First-principles data

Compound; Space group; Functional; Remark; Theoretical bandgap [eV]; experiment
As4 Ca1 Si2 Zn1; I-4, no. 82; HSE06; -; 1.10; -
Ag1 Ga1 Se3 Zn1; Cm, no. 8; DD-r2SCANH with spin-orbit coupling; -; 1.30; -
Li1 Rh4 Sc3; R-3m, no. 166; r2SCAN; -; 0.00; -
Bi2 Cl1 Nd1 O4; P4/mmm, no. 123; HSE06; 4f levels left out; 2.25; -
Ba1 Hg1; Pm-3m, no. 221; r2SCAN; -; 0.00; band gap = 0 eV (CsCl type, a metal, no gap)
Ag1 Ga1 S4 Zn2; I-42m, no. 121; HSEsol; -; 2.66; -
perovskite calcium manganite; Pnma, no. 62; HSE06; -; 2.59; optical gap = 1.55 eV (at room temperature, from the onset of optical conductivity)
Mg1 Sn1 Te4 Tl2; I-42m, no. 121; r2SCAN+rVV10; -; 0.76; -
Ba(N3)2; P21/m; HSE06; -; 5.12; -
ZnBeTe2; I-42d; HSE06; -; 2.80; -
Al2 O1 Zr3; P4132, no. 213; HSE06; -; 0.00; -
Ga3SiCN3; Pmn21; HSE06; -; 3.47; -